HSE06 + SOC run on vacancy-ordered double perovskite cesium hexachlorotellurate(IV), hole transport finished: Seebeck coefficient at 900 K (doping 1e+18 per cm³) = 772 μV/K, Seebeck coefficient at 900 K (doping 1e+19 per cm³) = 574 μV/K, Seebeck coefficient at 900 K (doping 1e+20 per cm³) = 374 μV/K, Seebeck coefficient at 900 K (doping 1e+21 per cm³) = 169 μV/K
HSE06 + SOC run on CdCu2SiTeS3 in Cm, hole transport finished: Seebeck coefficient at 600 K (doping 1e+18 per cm³) = 682 μV/K, Seebeck coefficient at 600 K (doping 1e+19 per cm³) = 484 μV/K, Seebeck coefficient at 600 K (doping 1e+20 per cm³) = 289 μV/K, Seebeck coefficient at 600 K (doping 1e+21 per cm³) = 116 μV/K
HSE06 + SOC run on TiCaN2 in Pmmn, hole transport finished: Seebeck coefficient at 900 K (doping 1e+18 per cm³) = 655 μV/K, Seebeck coefficient at 900 K (doping 1e+19 per cm³) = 459 μV/K, Seebeck coefficient at 900 K (doping 1e+20 per cm³) = 274 μV/K, Seebeck coefficient at 900 K (doping 1e+21 per cm³) = 133 μV/K
DFT-r2SCAN run on Zn2InCr3S8 in R-3m finished: rms displacement along one axis at 298 K (Zn) = 0.092 Å, rms displacement along one axis at 298 K (In) = 0.091 Å, rms displacement along one axis at 298 K (Cr) = 0.074 Å, rms displacement along one axis at 298 K (S) = 0.080 Å
r²SCAN + SOC run on AgPSe3 in C2/m (remark: The undoped crystal's own electrons and holes change the coefficient by 10 μV/K or more up to 10¹⁹ per cm³ at 900 K, and the second set's often at heavier doping and lower temperature too. Those values hang on the gap, and on giving electrons and holes the same relaxation time. r2SCAN usually makes a gap too narrow. HSE06 gives these bands a gap of 1.53 eV) finished: undoped Seebeck coefficient (best conducting, 600 K) = -151 μV/K, undoped Seebeck coefficient (best conducting, 900 K) = -156 μV/K, undoped Seebeck coefficient (second, 600 K) = -47 μV/K, undoped Seebeck coefficient (second, 900 K) = 41 μV/K, undoped Seebeck coefficient (third, 600 K) = 425 μV/K, undoped Seebeck coefficient (third, 900 K) = 300 μV/K
DFT-r2SCAN run on fluorite CdF2 in Fm-3m, at 300 K finished: lattice thermal conductivity = 4.5 W/(m K), isotopically pure lattice thermal conductivity = 4.5 W/(m K), lattice thermal conductivity in 100 nm grains = 4.0 W/(m K), lattice thermal diffusivity = 1.6 mm²/s, isochoric heat capacity = 2.84 MJ/(m³ K), heat capacity weighted anharmonic linewidth percent of frequency = 7.2; vs measured: thermal conductivity 4.3 W/(m K) (300 K)
DFT-r2SCAN run on calcium hexafluoroplatinate(IV) in P-31c, at 300 K finished: cubic forces at classical thermal displacements percent of harmonic = 17, four phonon percent of heat carrying phonons scattering = 26, tunnelling percent of conductivity = 22
DFT-r2SCAN run on Na2Tm2B2TeO10 in P21/c, at 300 K finished: lattice thermal conductivity within one 100 nm grain (a) = 2.1 W/(m K), lattice thermal conductivity within one 100 nm grain (b) = 2.3 W/(m K), lattice thermal conductivity within one 100 nm grain (c) = 3.4 W/(m K)
DFT-r2SCAN run on chalcopyrite cadmium silicon diarsenide in I-42d, at 600 K finished: cubic forces at classical thermal displacements percent of harmonic = 25, four phonon percent of heat carrying phonons scattering = 24, tunnelling percent of conductivity = 4
r²SCAN+U run on Pt2CoO6 in P-31m finished: vibrational free energy (50 K) = 71 meV/atom, vibrational free energy (100 K) = 70 meV/atom, vibrational free energy (200 K) = 62 meV/atom, vibrational free energy (298 K) = 48 meV/atom, vibrational free energy (600 K) = -32 meV/atom, vibrational free energy (1000 K) = -193 meV/atom
DFT-r2SCAN run on D022 InPd3, at 600 K finished: median free path (heat carriers) = 3.0 nm, median speed (heat carriers) = 2.2 km/s, median lifetime (heat carriers) = 1.2 ps
DFT-HSE06 run on Al7GaN8 in Cm finished: electronic permittivity = 4.25, refractive index = 2.06, birefringence = 0.040, reflectance below the gap = 0.120, electronic polarisability = 20.9 Å³ per formula unit
DFT-r2SCAN run on AlB2-type yttrium diboride finished: mean linear thermal expansion at 300 K = 6.7 ppm/K, mean linear thermal expansion from 300 to 1000 K = 8.5 ppm/K, fully quasi harmonic thermal expansion at 300 K = 6.9 ppm/K, mean Gruneisen parameter at 300 K = 1.32, thermal pressure at 300 K = 3.3 MPa/K, zero point swelling = 0.82 % of volume; vs measured: linear thermal expansion coefficient 8.5 10⁻⁶/K (along c, 300 to 900 K)
DFT-r2SCAN run on Ti2PbO6 in C2/m, at 600 K finished: cubic forces at classical thermal displacements percent of harmonic = 21, four phonon percent of heat carrying phonons scattering = 12, tunnelling percent of conductivity = 24
r²SCAN+rVV10 run on ThCl4 in I41/amd finished: energy above hull = 14 meV/atom, cohesive energy = 4.89 eV/atom, density = 4.60 g/cm³, formation energy with spin-orbit coupling = -2.574 eV/atom; vs measured: cohesive energy 4.75 eV per atom (heats of formation), density 4.6 g/cm³ (tetragonal), formation enthalpy -1186.2 kJ/mol (298 K)
r²SCAN+rVV10 and r²SCAN run on Au3TaTe4 in P-43m (remark: signs depend on the cell's orientation) finished: piezoelectric strain coefficient (d14) = -9.2 pC/N
r²SCAN + SOC run on strontium hydroxide iodide in Pnma, conduction electrons finished: highest power factor over relaxation time (with a coefficient of at least 100 microvolt per K, 300 K) = 2.3 ×10¹⁰ W/(m K² s), highest power factor over relaxation time (with a coefficient of at least 100 microvolt per K, 600 K) = 6.4 ×10¹⁰ W/(m K² s), highest power factor over relaxation time (with a coefficient of at least 100 microvolt per K, 900 K) = 28 ×10¹⁰ W/(m K² s)
r²SCAN + SOC run on AgMg2InSe4 in Cm, electrons (remark: The undoped crystal's own electrons and holes change the coefficient by 10 μV/K or more up to 10¹⁸ per cm³ at 900 K, and the second set's often at heavier doping and lower temperature too. Those values hang on the gap, and on giving electrons and holes the same relaxation time. r2SCAN usually makes a gap too narrow. HSE06 gives these bands a gap of 1.15 eV) finished: highest power factor over relaxation time (300 K) = 1.5 ×10¹⁰ W/(m K² s), highest power factor over relaxation time (600 K) = 4.3 ×10¹⁰ W/(m K² s), highest power factor over relaxation time (900 K) = 7.8 ×10¹⁰ W/(m K² s)
r²SCAN+U run on BaMnP2O8 in P-3 (remark: without LO-TO splitting) finished: highest zone-center phonon frequency = 1142 cm-1
DFT-r2SCAN run on Al2CaSrSi2N6 in P1 (remark: signs depend on the cell's orientation) finished: ions' part of the Pockels coefficient (r11) = -0.74 pm/V, ions' part of the Pockels coefficient (r13) = -0.30 pm/V, ions' part of the Pockels coefficient (r31) = -0.58 pm/V, ions' part of the Pockels coefficient (r51) = -0.18 pm/V, ions' part of the Pockels coefficient (r53) = -0.53 pm/V, ions' part of the Pockels coefficient (r52) = -0.32 pm/V
PBEsol + SOC run on GaPdHf in P-62c finished: resistivity at 300 K (a) = 590 μΩ cm, resistivity at 300 K (c) = 94 μΩ cm
HSE06 + SOC run on magnesium boronitride in P4/mmm finished: undoped conductivity over relaxation time (900 K) = 0.0065 ×10¹⁸ per Ω m s
DFT-r2SCAN run on lanthanum magnesium aluminate in P63mc finished: elastic constant (C11) = 414 GPa, elastic constant (C12) = 166 GPa, elastic constant (C13) = 103 GPa, elastic constant (C33) = 322 GPa, elastic constant (C44) = 110 GPa
HSE06 + SOC run on PdBiSbO6 in P312, hole transport finished: Seebeck coefficient at 900 K (doping 1e+18 per cm³) = 702 μV/K, Seebeck coefficient at 900 K (doping 1e+19 per cm³) = 505 μV/K, Seebeck coefficient at 900 K (doping 1e+20 per cm³) = 318 μV/K, Seebeck coefficient at 900 K (doping 1e+21 per cm³) = 164 μV/K